Simulation summary

1. Ba3ZrHf2O9 (P4/mmm), Ga substituting for Hf, 1 in 4: HSE06 hybrid DFT calculated largest energy gap near the Fermi level 4.657 eV, calculated HOMO-LUMO gap 0.000 eV, max. atomic spin moment m_s 0.115 μB
2. ScInAl4N6 (scandium indium aluminum nitride) (Cm, #8): DFT-LDA calculated largest energy gap near the Fermi level 2.851 eV, calculated HOMO-LUMO gap 2.851 eV
3. ScInAlN3 (P3m1), neutral H interstitial, 24-atom cell: r2SCAN meta-GGA calculated largest energy gap near the Fermi level 2.058 eV, calculated HOMO-LUMO gap 0.000 eV
4. LiAlO2 (P41212), neutral Li vacancy, 32-atom cell: HSE03 calculated largest energy gap near the Fermi level 5.766 eV, calculated HOMO-LUMO gap 0.033 eV, total magnetic moment per cell 1 μB, max. atomic spin moment m_s 0.234 μB
5. α-Si3N4, C atom occupying a N lattice site (site 4 of 4), 1 in 16: HSE06@PBE calculated largest energy gap near the Fermi level 3.122 eV, calculated HOMO-LUMO gap 2.567 eV, total magnetic moment per cell 1 μB, max. atomic spin moment m_s 0.231 μB [experiment: undoped Si3N4 (P31c): optical gap 5.6 eV (powder, diffuse reflectance edge)]
6. SnGe2SeTe2 (P3m1), neutral Ge vacancy (3-fold site), 24-atom cell: DFT-LDA calculated largest energy gap near the Fermi level 0.412 eV, calculated HOMO-LUMO gap 0.000 eV
7. WTe2 (tungsten telluride), In atom occupying a W lattice site in a sheet, 14.3% In: DFT (PBEsol) calculated largest energy gap near the Fermi level 0.263 eV, calculated HOMO-LUMO gap 0.000 eV
8. GaAl6As7 (gallium aluminum arsenide) (Cm, #8): DFT (PBE) calculated largest energy gap near the Fermi level 1.196 eV, calculated HOMO-LUMO gap 1.196 eV
9. tetragonal SrMoO4, W atom occupying a Mo lattice site, 1 in 4: HSE06@PBE calculated largest energy gap near the Fermi level 5.591 eV, calculated HOMO-LUMO gap 5.591 eV
10. Si3Ge3N8 (R3): PBE+D3(BJ) calculated largest energy gap near the Fermi level 3.112 eV, calculated HOMO-LUMO gap 3.112 eV
11. wurtzite CdO, under -1% of biaxial strain in the (0001) plane: PBEsol0 calculated largest energy gap near the Fermi level 1.859 eV, calculated HOMO-LUMO gap 1.859 eV [experiment: unstrained CdO (Fm-3m): optical gap 2.5 eV (direct)]
12. Ga2Al3Sb5 (gallium aluminum antimonide) (C2, #5): PW91 calculated largest energy gap near the Fermi level 0.867 eV, calculated HOMO-LUMO gap 0.867 eV
13. wurtzite AlN (P63mc, #186): DFT-LDA calculated largest energy gap near the Fermi level 4.266 eV, calculated HOMO-LUMO gap 4.266 eV [experiment: band gap 6.28 eV (hexagonal, 0 K)]
14. GeSi2O6 (C2, #5), neutral vacant Ge site, 36-atom cell: DFT (PBEsol) calculated largest energy gap near the Fermi level 3.396 eV, calculated HOMO-LUMO gap 0.320 eV
15. ZrTiO4 (zirconium titanium oxide) (I-4m2, #119), neutral Ti on the Zr site, 30-atom cell: HSE06 hybrid DFT calculated largest energy gap near the Fermi level 3.775 eV, calculated HOMO-LUMO gap 3.775 eV [experiment: undoped ZrTiO4 (alloy, Pbcn): band gap 3.65 eV (diffuse reflectance at room temperature)]
16. GeSnSTe (R3m, #160), N atom occupying a S lattice site, 1 in 7: LAK calculated largest energy gap near the Fermi level 0.579 eV, calculated HOMO-LUMO gap 0.000 eV
17. Bi2Al4O9 (Pbam), neutral Al vacancy (4-fold site), 30-atom cell: HSE06@PBE calculated largest energy gap near the Fermi level 1.791 eV, calculated HOMO-LUMO gap 0.721 eV, total magnetic moment per cell 3 μB, max. atomic spin moment m_s 0.403 μB
18. ScTaO4 (scandium tantalum oxide) (Pc, #7): PBE0 calculated largest energy gap near the Fermi level 4.970 eV, calculated HOMO-LUMO gap 4.970 eV
19. Al7P2As5 (R3m, #160), neutral vacant Al site (site 4 of 7), 56-atom cell: DFT (PBE) (remark: doubtful: the moment doesn't fit the electron count, so bands are partly filled on this k-mesh) calculated largest energy gap near the Fermi level 0.852 eV, calculated HOMO-LUMO gap 0.000 eV
20. wurtzite MgTe (P63mc, #186): HSE06@PBE calculated largest energy gap near the Fermi level 3.186 eV, calculated HOMO-LUMO gap 3.186 eV [experiment: band gap 3.49 eV (β, wurtzite, direct)]
21. Al2SbAs (P-4m2), Te substituting for As, 1 in 8: DFT (PBE) calculated largest energy gap near the Fermi level 0.704 eV, calculated HOMO-LUMO gap 0.000 eV
22. WMo3Se2Te6 (Pm, #6), neutral Te on the Se site (next to 1 Mo and 2 W), 24-atom cell: r2SCAN+rVV10 calculated largest energy gap near the Fermi level 0.863 eV, calculated HOMO-LUMO gap 0.863 eV
23. Mg2CdZnS4 (magnesium cadmium zinc sulfide) (R3m, #160): HSE06 hybrid DFT calculated largest energy gap near the Fermi level 3.059 eV, calculated HOMO-LUMO gap 3.059 eV
24. In2Al2BAs5 (P1), neutral In vacancy (site 2 of 2), 30-atom cell: DFT (PBE) calculated largest energy gap near the Fermi level 0.249 eV, calculated HOMO-LUMO gap 0.000 eV
25. TiPtSi (F-43m): HSE06 hybrid DFT calculated largest energy gap near the Fermi level 1.681 eV, calculated HOMO-LUMO gap 1.681 eV
26. Hf2ZrTiO8 (hafnium zirconium titanium oxide) (Pm, #6), neutral vacant Hf site (site 1 of 2), 24-atom cell: DFT (PBEsol) calculated largest energy gap near the Fermi level 2.194 eV, calculated HOMO-LUMO gap 0.000 eV
27. zincblende GaP (F-43m, #216): HSE06@PBE calculated largest energy gap near the Fermi level 2.182 eV, calculated HOMO-LUMO gap 2.182 eV [experiment: band gap 2.25 eV (zincblende, indirect)]
28. GaAlN2 (gallium aluminum nitride) (P3m1, #156), Ge atom occupying an Al lattice site (site 2 of 3), 1 in 12: r2SCAN meta-GGA calculated largest energy gap near the Fermi level 2.700 eV, calculated HOMO-LUMO gap 0.000 eV
29. Y2TaNbO8 (yttrium tantalum niobium oxide) (P1, #1), P atom occupying an O lattice site (site 3 of 8), 1 in 16: HSE06@PBE (remark: doubtful) calculated largest energy gap near the Fermi level 1.373 eV
30. Cd4HgS5 (cadmium mercury sulfide) (Cm, #8): r2SCAN meta-GGA calculated largest energy gap near the Fermi level 0.883 eV, calculated HOMO-LUMO gap 0.883 eV
31. Mo4SSe7 (Pm, #6): r2SCAN+rVV10 calculated largest energy gap near the Fermi level 0.807 eV, calculated HOMO-LUMO gap 0.807 eV
32. Al8As7Sb (Pm, #6), neutral H interstitial defect, 32-atom cell: r2SCAN meta-GGA calculated largest energy gap near the Fermi level 1.601 eV, calculated HOMO-LUMO gap 0.000 eV